crystal & symmetry & theory & mean atomic volume [Å³ per atom] & experimental value \\
\hline
RuSn2 & I4/mcm & DFT-PBEsol & 19.2 & volume = 19.37 Å³/atom (diffraction) \\
Fe5Co6In & C2/m, #12 & DFT-PBEsol & 11.6 & - \\